alpha-SrAl2O4
functional: r2SCAN
formation energy: -3.3 eV per atom
expt.: formation enthalpy -2340.5 kJ/mol (298 K)

rutile MgF2 in P42/mnm, on the r2SCAN+rVV10 structure
functional: r2SCAN
remark: of the electrons alone, at long wavelengths
refractive index: 1.40
birefringence: 0.0125
expt.: refractive index 1.38 (approximate), size of the birefringence 0.012 (single crystal, at 589.3 nm)

Eu1 Li1 P1 Se4 in Ama2
functional: r2SCANh
computed band gap: 1.0 eV
expt.: band gap 2.0 eV

Bi3O4Cl in C2/c
functional: r2SCAN+D3
volume: 19 Å³ per atom
expt.: volume 18.66 Å³/atom (293 K, diffraction)